Simulation summary

According to DFT (r2SCAN), blödite (Na2Mg(SO4)2·4H2O) has a gap slope with pressure of 127 meV/GPa, a computed gap slope with log volume of -4.74 eV, a computed least direct gap slope with log volume of -4.70 eV and a hydrostatic bulk modulus of 37.4 GPa. In the lab, it shows a bulk modulus of 36 GPa (by x-ray diffraction under pressure, on a single crystal).

According to r²SCAN+rVV10, C8H24FeN2Se10Sn4 [I-4] has a gap slope with pressure of 12.3 meV/GPa, a computed gap slope with log volume of -0.18 eV, a computed least direct gap slope with log volume of -0.52 eV, a log moment slope with log volume of 0.02 and a hydrostatic bulk modulus of 14.7 GPa.

At the DFT (r2SCAN) level, rhombohedral SrBi2PdO6 [R3] shows a gap slope with pressure of 2.3 meV/GPa, a computed gap slope with log volume of -0.21 eV, a computed least direct gap slope with log volume of -1.29 eV and a hydrostatic bulk modulus of 91.1 GPa.

At the DFT (r2SCAN) level, orthorhombic CdZnS2 [Pna21] shows a gap slope with pressure of 46.8 meV/GPa, a computed gap slope with log volume of -3.22 eV, a computed least direct gap slope with log volume of -3.22 eV and a hydrostatic bulk modulus of 68.8 GPa. In the lab, Cd0.5Zn0.5S (alloy) shows a pressure slope of the gap of 53 meV/GPa.